Computed values

niobium vanadium nitride Nb₂V₄N₃ [C2] by N12 → E_form -0.9 eV per atom
Li2CaLa3Co3Cu3 [C2] by GGA-PBEsol → mean atomic volume 19 A^3/atom
Ta5Mo [Cmmm] by BEEF-vdW → DOS within ~0.2 eV of E_F 1.159 states/eV per atom
Li3PO4 [I-42m] by HSE (remark: without LO-TO splitting) → highest phonon wavenumber at q = 0 (without LO–TO splitting) 1027 cm-1; vs lab value: Li3PO4 (Pnma): highest zone-centre phonon 1153 cm⁻¹ (powder, infrared absorption)
Ba2HfS4 [I4/mmm] by HSE → onset of the high-absorption region (α ≥ 10/μm) 2.987 eV, 589 nm reflectivity 20.34 %, n at 589 nm 2.641, extinction coefficient k at 589 nm 0.065, n at 193 nm 2.351, extinction coefficient k at 193 nm 1.213
CdHgZn3S3Te2 [Cm] by PET-OMat-S (machine-learned potential) → mean atomic volume 26 A^3/atom
lead mercury zinc selenide PbHg₂Zn₂Se₅ [I4̄m2] by GGA-PBEsol → direction-averaged hole mass m_h (harmonic mean) 0.781 m₀
lutetium niobium sulfide LuNbS₄ [I4₁/a] by PBEsol+DMFT → long-time d-shell moment in the paramagnet (maximum over sites) 0.048 μ_B, max. instantaneous d moment 1.640 μ_B